hexagonal Hf-Mn compound HfMn$_{2}$ (P6$_{3}$/mmc, #194) by DFT (r2SCAN) -> B$_{0}$ 85 GPa
CuCrAs2S6 (C2/c) by r2SCAN+rVV10 (remark: the magnetic order is undecided) -> largest atomic magnetic moment 2.73 Bohr magnetons, J$_{s}$ 0.17 T, energy of the lowest non-ferromagnetic order relative to the ferromagnetic state 0.0 meV per magnetic atom
monoclinic HgAg$_{2}$SiSeS$_{3}$ (Pc, #7) by DFT (r2SCAN) -> G 15 GPa, modulus of elasticity 40 GPa
Cu2MgSnS4 (I-42m), (001) surface by DFT (r2SCAN) (remark: on (001), next to Cu and S) -> E$_{a}$(H$_{2}$(g) dissociative adsorption, r2SCAN) 1.598 eV, E$_{FS}$(H$_{2}$ dissociation, adjacent fragments, r²SCAN) 1.57 eV, E$_{TS}$ for H$_{2}$ dissociation in r2SCAN 1.60 eV
orthorhombic Co-Pd compound Co$_{3}$Pd$_{5}$ (Cmmm, #65) by r2SCAN+rVV10 -> G 76 GPa, modulus of elasticity 202 GPa
L12 AlZr$_{3}$, (1 0 0) facet by DFT (r2SCAN) (remark: on the Zr side of (100), with the saddle 0.71 eV below the gas) -> E$_{a}$(H$_{2}$O(g) dissociative adsorption, r2SCAN) 0.00 eV
Cu2HgSe3 (Cc), neutral Se vacancy by r2SCAN+rVV10 -> vacancy-induced change in total magnetic moment 0.00 Bohr magnetons
triclinic rhodium telluride Rh$_{7}$Te$_{10}$ (P$\bar{1}$, #2) by r2SCAN+rVV10 -> G 39 GPa, modulus of elasticity 102 GPa
dehydroxylated pyrophyllite (Al$_{2}$Si$_{4}$O$_{11}$), Zn dopant on an Al site by the study of a defect in DD-RSH-CAM (in r2SCAN+rVV10's lattice) -> E$_{C}$ − E$_{D}$ (DD-RSH-CAM) 6.56 eV, E$_{A}$ − E$_{VBM}$ of the defect (DD-RSH-CAM) 4.33 eV, depth of the deepest CTL from the closest band edge (DD-RSH-CAM functional) 4.33 eV
monoclinic cadmium zinc selenide CdZn$_{2}$Se$_{3}$ (Cc, #9), Sn dopant on a Se site by the study of a defect (r2SCAN+rVV10, against HSE06's band edges) -> mid-gap defect formation energy in the most favourable chemical-potential limit 2.53 eV
orthorhombic Sn$_{8}$CrCd$_{7}$Cu$_{16}$Te$_{16}$S$_{16}$ (Fmm2, #42) by r2SCAN+rVV10 (remark: the magnetic order is undecided) -> total magnetic moment per atom 0.06 Bohr magnetons per atom
GeSiS4 (I-4), (001) surface by r2SCAN+rVV10 -> surface energy 0.74 J m-2
monoclinic KAsSe$_{2}$ (Cc, #9) by DFT (r2SCAN) -> atomic volume 32.0 A^3/atom; vs experiment: KAsSe2 (P1): volume 30.79 Å³/atom (diffraction)
La2ZnTiO6 (P21/c), (11-3) surface by r2SCAN+rVV10 (remark: perhaps lowered by a distortion) -> surface energy 1.34 J m-2
tetragonal strontium nickel oxide Sr$_{3}$Ni$_{2}$O$_{6}$ (I4/mmm, #139), (0 0 1) facet by DFT (r2SCAN) -> r²SCAN adsorption energy E$_{ads}$ of molecularly adsorbed H$_{2}$ -0.08 eV
monoclinic As$_{2}$TeSe$_{2}$ (P2$_{1}$/m, #11) by optB86b-vdW -> heat of formation -0.05 eV/atom
triclinic strontium lanthanum zirconium oxide Sr$_{8}$LaZr$_{7}$O$_{24}$ (P$\bar{1}$, #2), (1 1 $\bar{1}$) facet by DFT (r2SCAN) -> surface energy 1.12 J m-2
Ba3Mn2RuO9 (R3m), (11-20) surface by the study of adsorption in HSE06 (starting from r2SCAN's structures) -> HSE06 adsorption energy of OH -0.64 eV
monoclinic BiTeSe$_{4}$ (P2/m, #10), (1 0 0) facet by r2SCAN+rVV10 -> work function 5.83 eV
C6H6ON2S2 (P21) by r2SCAN+rVV10 -> calculated energy band gap 1.92 eV
tetragonal hafnium silicide Hf$_{2}$Si (I4/mcm, #140), (3 3 2) facet by DFT-LDA -> work function 4.30 eV
SrAuIn (Pnma) by r2SCAN+rVV10 -> heat of formation -0.73 eV/atom
monoclinic thallium indium sulfide Tl$_{3}$InS$_{2}$ (C2/m, #12), neutral vacant S site, S-rich limit by r2SCAN+rVV10 -> E$_{form}$ 1.99 eV
K2SnTe3 (Cmce), (010) surface by DFT (r2SCAN) -> surface energy 0.20 J m-2